Simulation summary

PBEsol gives the Ta-Mo-Ir compound Ta4Mo3Ir (space group Pmmm, #47) ((001) biaxial strain, ε = +0.8%) a volume of 16.3 Å³ per atom.
PBEsol gives copper tin antimonide (CuSnSb) (space group F-43m, #216) a volume of 22.5 Å³ per atom.
HSE06 gives SnPb4Se3Te2 (space group I4mm, #107) a volume of 31.3 Å³ per atom.
MACE-MPA-0 (machine-learned potential) gives the La-Fe compound La2Fe17 (space group R-3m, #166) ((0001) biaxial strain, ε = -2%) a volume of 13.9 Å³ per atom.
PBEsol predicts that Zn2SiAs3 (space group Cm, #8) (remark: doubtful: it relaxed to a cell whose proportions differ from the given one's by over 8%) has a volume of 21.3 Å³ per atom.
HSE06 gives CdPb5Se3Te3 (space group P3m1, #156) a volume of 30.7 Å³ per atom.
HSE06 predicts that ordered Hg0.75Zn0.25S (space group P-43m, #215) (ordered P-42m structure) has a volume of 24.4 Å³ per atom.
PBEsol predicts that AlTeS (space group P21/c) has a volume of 22.8 Å³ per atom.
r²SCAN+D3(BJ) predicts that O (space group C2/m) (at 6 GPa) has a volume of 9.4 Å³ per atom.
PBEsol gives the Sc-Al-Sn compound Sc6AlSn (space group P4/mmm, #123) a volume of 21.4 Å³ per atom.
r²SCAN+D3(BJ) gives C12H8O2S (space group C2/c, #15) (pressurized to 0.5 GPa) a volume of 9.9 Å³ per atom. Experimentally, C12H8O2S (C2/c) at ambient pressure has a volume of 10.61 Å³/atom (173 K, diffraction).
SCAN predicts that Ba2CuO3 (space group Immm) (+2.4% biaxial strain in the (001) plane) has a volume of 17.5 Å³ per atom.